Computed values

C15 LuFe2 in Fd-3m, cubic | AM05 | spin moment per Lu atom 0.20 μ_B | spin moment per Fe atom 1.62 μ_B; vs experiment: ordered moment 1.69 μB (polycrystal, for Fe, 4.2 K, 57Fe spin-echo NMR)